At the HSE level, stannite-type CuMn2InSe4 in I-42m (-0.75% biaxial strain in the (001) plane) shows a calculated min. direct gap of 1.914 eV, a maximum site-projected spin moment of 4.507 μB, a strain energy of 0.453 meV per atom and a mean biaxial stress (tension positive) of -0.397 GPa.
Experimentally, RuSb2 (Pnnm) has a smallest direct gap of 0.79 eV (orthorhombic marcasite-type, single crystal, along c, infrared reflectivity). At the HSE level, marcasite-type RuSb2 shows a calculated min. direct gap of 0.942 eV.
In the lab, CdZn3Se4 (alloy, F-43m) shows a band gap of 2.46 eV (film, 15 K, photoluminescence). At the GW (G0W0@r²SCAN) level, CdZn3Se4 in R3m (+1.2% biaxial strain in the (11-20) plane) shows a calculated min. direct gap of 1.865 eV.
Experimentally, In5P2As3 (alloy, F-43m) has a band gap of 0.79 eV (film, 77 K, photoluminescence). At the r²SCAN0 level, In5P2As3 in Cm (under 1.5 GPa) shows a calculated min. direct gap of 1.804 eV.